Calculated properties

Task: estimate the TPSS result for LaRuOsSi2 [I-4m2].
Answer: density of states within about 0.2 eV of the Fermi level 0.447 states/eV per atom

Task: estimate the HISS+SOC result for CuTa4 [I4/m].
Answer: density of states within about 0.2 eV of the Fermi level 0.697 states/eV per atom

Q: What does MN12-SX give for InAu2Sc3 [P4/mmm]?
A: The density of states within about 0.2 eV of the Fermi level is 0.452 states/eV per atom.

Q: What does optPBE-vdW give for LuMg5 [P4/mmm]?
A: The density of states within about 0.2 eV of the Fermi level is 0.486 states/eV per atom.

Q: What does r²SCAN give for MoP2 [Cmc2_1] (at a pressure of 3 GPa)?
A: The density of states within about 0.2 eV of the Fermi level is 0.156 states/eV per atom.

Q: What does PBEsol give for Pd2FeCo [Imm2]?
A: The density of states within about 0.2 eV of the Fermi level is 0.956 states/eV per atom, the mean Fermi velocity is 2.571 10⁵ m/s, the spin polarisation near the Fermi level is -70.40 %, the largest spin moment on one atom is 2.936 μB, the magnetocrystalline anisotropy (positive for an easy axis) is -0.128 meV/atom and the magnetocrystalline anisotropy per volume (positive for an easy axis) is -1.567 MJ/m³.

Q: What does LDA give for MnPb2Te4 [R-3m]?
A: The density of states within about 0.2 eV of the Fermi level is 0.509 states/eV per atom, the spin polarisation near the Fermi level is 48.27 % and the largest spin moment on one atom is 3.653 μB.

Task: estimate the r²SCAN result for CoPt3 [Pm-3m] (+2% biaxial strain in the (110) plane) (remark: doubtful: the run may have ended in a false, metastable or unconverged electronic or spin state).
Answer: density of states within about 0.2 eV of the Fermi level 1.281 states/eV per atom, mean Fermi velocity 3.051 10⁵ m/s, spin polarisation near the Fermi level -49.76 %, largest spin moment on one atom 2.299 μB and energy relative to the unstrained cell 2.772 meV/atom
In the lab, unstrained CoPt3 (Pm-3m) shows an ordered moment of 1.64 μB (for Co, polarized neutron diffraction).